DFT results

DFT-HSE06 predicts that the Mg-Cu-Au compound Mg2CuAu4 (space group I4/mmm) (remark: without LO-TO splitting) has a highest-frequency Γ mode without LO–TO splitting of 268 cm^-1.
HSEsol gives beta-HgS (space group F-43m) (+1% uniaxial strain along [001]) a theoretical lowest direct band-gap energy E_dir of 0.320 eV, a strain energy of 0.381 meV per atom and a uniaxial stress σ (positive in tension) of 0.431 GPa. Experimentally, HgS (F-43m) has an optical gap of 0.54 eV (film, absorption edge from transmission and reflection).
HSE12 gives cesium rubidium lithium sulfide (CsRbLi2S2) (space group P4mm) a theoretical lowest direct band-gap energy E_dir of 4.114 eV.
PET-MAD-S 1.6 (machine-learned potential) predicts that rubidium gold chloride (Rb4AuCl3) (space group Pm-3m) has a G_Hill of 8.73 GPa, a Young's modulus (Voigt–Reuss–Hill average) of 21.86 GPa, a C11 of 37.63 GPa, a C12 of 3.25 GPa, a C44 of 5.34 GPa and a Poisson's ratio (Voigt–Reuss–Hill average) of 0.252.
GAM gives Al3GaP2N2 (space group I4/mmm) a volume of 12.6 Å³/atom.
DFT (LDA) gives sodium strontium lanthanum selenide (NaSr2LaSe4) (space group P2/m) a theoretical lowest direct band-gap energy E_dir of 1.278 eV.
rVV10 gives In2TeSe (space group P-6m2) a bulk modulus B of 26 GPa.
r²SCAN+rVV10 predicts that Mg5CdPt4Au2 (space group I4/mmm) (at 5 GPa) has an electronic DOS in a window of about ±0.4 eV centered on the Fermi energy of 0.226 states/eV per atom.